Ta$_3$Ag$_3$Sn$_2$ (space group No. 99), in the unit cell of Zr$_3$Ag$_3$Sn$_2$ by DFT-LDA -> mean nearest-neighbor separation 2.889 angstrom, average of the 12 shortest interatomic distances from the Ta site 3.009 angstrom
GeHfO$_4$ (space group No. 187) by HSE06@PBE -> calculated band gap 6.17 eV
Co$_4$Al$_3$Fe (space group No. 229) by GGA-PBE -> mean atomic volume 11.5 A^3/atom
Sc$_2$InGaO$_6$ (space group No. 164), (0001)-plane biaxial strain: -1.6% by GGA-PBEsol -> (0001) out-of-plane strain 0.991 %
TiNbCN (space group No. 123) by MACE-MPA-0 (machine-learned potential) (remark: without LO-TO splitting) -> highest Γ-point phonon frequency 531 cm⁻¹
Mg$_2$SnGeO$_4$ (space group No. 8), uniaxial strain ∥ [100]: -1% by rev-vdW-DF2 -> mean atomic volume 13.0 A^3/atom
Ti$_2$Sn$_2$WSe$_{10}$, two-dimensional (2D) nanosheet by GGA-PBE -> mean nearest-neighbor separation 2.577 angstrom, separation of the outermost nuclei along the surface normal 3.214 angstrom, a-axis length 6.380 angstrom, cell length b 18.61 angstrom, average of the 6 shortest interatomic distances from the W site 2.557 angstrom
SbVSe4 (space group P-6m2) by PBE+D3(BJ) -> electronic DOS in a window of about ±0.2 eV centered on the Fermi energy 0.413 states/eV per atom, DOS spin polarization near E$_F$ -21.18 %, largest atomic spin magnetic moment 0.943 Bohr magnetons
θ-CuGa$_2$ (space group No. 123) by GGA-PBEsol (remark: without LO-TO splitting) -> highest Γ-point phonon frequency 244 cm⁻¹
Sr$_2$FePtO$_6$ (space group No. 123) by PET-OMat-S (machine-learned potential) -> VRH shear modulus G 61.72 GPa, E$_{Hill}$ 160.8 GPa, elastic stiffness constant C$_{11}$ 204.0 GPa, elastic stiffness constant C$_{12}$ 115.3 GPa, elastic stiffness constant C$_{13}$ 94.17 GPa, elastic stiffness constant C$_{33}$ 209.2 GPa
Al3Ta3N8 (space group Pm) by GGA-PBEsol -> hole effective mass (harmonic mean over directions) 2.842 m_0
In$_2$AlN$_3$ (space group No. 36), uniaxially strained by -3% along [010], zero transverse strain by GGA-PBEsol -> mean nearest-neighbor separation 1.962 angstrom, smallest first-neighbour distance of indium 2.127 angstrom, longest In bond length in the first coordination shell 2.146 angstrom
Mg$_3$Cd$_2$Zn$_3$O$_8$ (space group No. 156) by MACE-MPA-0 (machine-learned potential) (remark: without LO-TO splitting) -> highest Γ-point phonon frequency 562 cm⁻¹
NaLaRu2O6 (space group Amm2), +1% biaxial strain in the (001) plane by GGA-PBE -> longest O bond length in the first coordination shell 2.079 angstrom, (001) out-of-plane strain -0.983 %
InGe$_2$SbS$_5$, two-dimensional (2D) nanosheet, biaxially strained in plane by +3.6% by MACE-MPA-0 (machine-learned potential) -> strain energy per atom 16.88 meV atom⁻¹, average in-plane stress σ$_{2D}$ (+ tensile, − compressive) 4.929 N/m
lithium bismuthide (space group No. 194), uniaxial strain ∥ [0001]: -1.6% by PBE0 -> calculated minimum direct band gap 2.189 eV
titanium monosilicide (space group No. 65), (010)-plane biaxial strain: -0.5% by MACE-MPA-0 (machine-learned potential) -> strain energy per atom 0.404 meV atom⁻¹, average of the two in-plane principal stresses (tension taken as positive) -0.940 GPa
InSe, sheet, +1.6% uniaxial strain in its plane, at right angles to a shortest lattice vector by r²SCAN -> calculated minimum direct band gap 1.708 eV
LiBiI4 (space group Imma), -0.5% biaxial strain in the (001) plane by HSE06@PBE -> calculated band gap 2.37 eV
simple cubic bismuth by optB88-vdW -> mean atomic volume 35.6 A^3/atom; vs lab value: Bi (R-3m): volume 35.38 Å³/atom (diffraction)
Ag$_2$VNbO$_6$ (space group No. 225) by WC -> hole effective mass (harmonic mean over directions) 1.589 m_0
YLuTa$_2$O$_8$ (space group No. 3), +2.4% biaxial strain in (010), no Poisson relaxation by r²SCAN -> calculated band gap 4.51 eV
WGeSi (space group No. 63), uniaxially strained by +1.6% along [100], zero transverse strain by DFT-LDA -> strain energy per atom 4.909 meV atom⁻¹, uniaxial stress (tension positive) 7.017 GPa
B1 indium nitride by optB86b-vdW -> electronic DOS in a window of about ±0.2 eV centered on the Fermi energy 0.013 states/eV per atom, VRH shear modulus G 99.40 GPa, E$_{Hill}$ 249.3 GPa, elastic stiffness constant C$_{11}$ 272.4 GPa, elastic stiffness constant C$_{12}$ 117.0 GPa, elastic stiffness constant C$_{44}$ 117.3 GPa